DFT results

We ran PBEsol on BC2Sc2 (I4/mmm) ((001) plane strained biaxially by +0.75%) and found that its out-of-plane strain normal to (001) is -0.126 %.

When AuGeSb (F-43m) is calculated with optB88-vdW, the near-Fermi-level density of states (DOS, window half-width ≈ 0.2 eV) is 0.302 states/eV per atom, the avg. Fermi velocity vF is 7.476 10⁵ m/s, the G_VRH is 11.02 GPa, the E_VRH is 31.37 GPa, the elastic stiffness coefficient c11 is 94.43 GPa and the elastic stiffness coefficient c12 is 55.83 GPa.

We ran LDA (VWN) on NbS (P4/nmm) (remark: doubtful) and found that its avg. Fermi velocity vF is 4.308 10⁵ m/s.

We ran HSE06 on Fe3NiO6 (Cmmm) (-4.5% uniaxial strain parallel to [001]) and found that its volume per atom is 10.1 Å³ per atom.

We ran HSE06 on BCaRu2Si2 (P4/mmm) and found that its near-Fermi-level density of states (DOS, window half-width ≈ 0.2 eV) is 0.253 states/eV per atom.

When S3SeVZr (Pm) (+1.5% [010] uniaxial strain, lateral dimensions fixed) is calculated with HISS (remark: doubtful: the cells may be in different spin or electronic states, so their differences needn't come from the stated change), the magnetic moment is 0.17 μ_B/atom.

We ran r2SCAN on CInOY (R-3m) and found that its mass density is 6.128 g/cc, its avg. NN distance rNN is 2.259 Å, its unit-cell edge length a is 3.608 Å, its lattice parameter c is 33.43 Å and its mean distance between the In site and its first-shell neighbors is 2.163 Å.

We ran r2SCAN on MoTi2V3 (R-3m) and found that its near-Fermi-level density of states (DOS, window half-width ≈ 0.2 eV) is 1.489 states/eV per atom, its G_VRH is 45.21 GPa, its E_VRH is 124.6 GPa, its elastic stiffness coefficient c11 is 224.0 GPa, its elastic stiffness coefficient c12 is 140.3 GPa and its elastic stiffness coefficient c13 is 133.2 GPa.

When Al4CoNi2Zr (P4/mmm) is calculated with PBEsol, the calculated bandgap is 0.00 eV.

We ran HSE06 on Co2GaLa2 (R-3m) and found that its E_form is 0.00 eV/atom.

When Mg3SnY4 (R-3m) (-1.6% uniaxial strain parallel to [11-20]) is calculated with PET-OMAD-S (machine-learned potential), the volume per atom is 25.8 Å³ per atom.

We ran OFR2 on CaFe2O5Y (P4/mmm) (fixed BaYFe2O5 cell) and found that its calculated bandgap is 0.00 eV.

We ran PBEsol on Mo3Ru2 (R-3m) and found that its volume per atom is 14.7 Å³ per atom.

We ran mBEEF on Ba2NiO6Pt (P3m1) and found that its E_form is -1.89 eV/atom.

When SSe5Te4Zr5 (P3m1) is calculated with r²SCAN+D3(BJ), the volume per atom is 27.2 Å³ per atom.

When IrMg2O4 (P2/m) is calculated with vdW-DF-cx (remark: doubtful: it includes the strain energy of another functional's geometry), the E_form is -1.81 eV/atom.

When C3H6S (P21/c) is calculated with r²SCAN+D4, the volume per atom is 10.1 Å³ per atom.

We ran r2SCAN on Nb2Pt3 (P3m1) (under an applied pressure of 12 GPa) and found that its volume per atom is 15.6 Å³ per atom.

We ran SevenNet-l3i5 (machine-learned potential) on BaBi2Ca2OSr (I4mm) and found that its elastic stiffness coefficient c44 is 13.54 GPa, its VRH Poisson's ratio is 0.292, its longitudinal wave speed cL in a polycrystal is 3.291 km/s, its transverse elastic wave velocity in the polycrystal is 1.785 km/s and its Debye temperature ΘD from the average sound velocity is 189.1 K.

When AsCaGaO (P63mc) (+2.25% [0001]/[1-100] shear strain) is calculated with r²SCAN+D4, the hole effective mass mh* harmonically averaged over directions is 0.237 m_0, the energy difference ΔE with respect to the unstrained lattice is 1.038 meV/atom and the shear stress σs is 0.781 GPa.

We ran PBEsol on La2LuO9Y3 (P3m1) (-3.6% uniaxial strain parallel to [0001]) and found that its calculated smallest direct gap is 3.841 eV.

We ran rVV10 on C2H3N (Cmc21) (under an applied pressure of 3 GPa) and found that its electron effective mass m* is 1.01 m_0.

We ran LDA on B3Ga5N7P (P3m1) and found that its calculated bandgap is 0.00 eV.

We ran N12-SX on CsGaSe3 (Cc) and found that its calculated bandgap is 2.87 eV. When CsGaSe3 (monoclinic, one-dimensional chains with diselenide units, P21/c) is measured, the band gap is 2.17 eV (powder, UV/vis diffuse reflectance).

When AsAuSr (P-6m2) ((0001) plane strained biaxially by +0.8%) is calculated with PET-OMat-S (machine-learned potential), the energy difference ΔE with respect to the unstrained lattice is 1.613 meV/atom and the ⟨σ∥⟩ (tension positive) is 1.263 GPa.

We ran mBJ on ordered In0.5Al0.5Sb (R3m) (biaxially strained by +2% in the (0001) plane, cell otherwise fixed) and found that its hole effective mass mh* harmonically averaged over directions is 0.130 m_0.

When AuPd2CoSn2 (P3m1) is calculated with PBEsol, the near-Fermi-level density of states (DOS, window half-width ≈ 0.2 eV) is 0.594 states/eV per atom, the G_VRH is 29.84 GPa, the E_VRH is 84.23 GPa, the elastic stiffness coefficient c11 is 226.8 GPa, the elastic stiffness coefficient c12 is 150.9 GPa and the elastic stiffness coefficient c13 is 118.9 GPa.

We ran PBEsol on SrMnP (P4/nmm) (at 4.5 GPa) and found that its unit-cell edge length a is 3.702 Å, its lattice parameter c is 8.577 Å, its mass density is 4.902 g/cc, its avg. NN distance rNN is 2.499 Å, its minimum first-shell distance around Sr is 2.983 Å and its distance from strontium to the furthest atom in its first coordination sphere is 3.292 Å.

We ran r²SCAN+D3(BJ)-ATM on LiH4PCO3 (P21/c) (+2.4% uniaxial strain parallel to [010]) and found that its energy difference ΔE with respect to the unstrained lattice is 0.569 meV/atom and its stress along the uniaxial loading direction (positive for tension) is 0.923 GPa.

When CdHg3S2Te3Zn (Pm) ((001) plane strained biaxially by +0.5%) is calculated with HSE06, the calculated bandgap is 0.00 eV.

We ran r2SCAN on HfTaZr2Ge2 (P4mm) and found that its volume per atom is 18.9 Å³ per atom.

When AlIn2Sb3 (Imm2) is calculated with HSE06@PBE, the calculated smallest direct gap is 0.778 eV.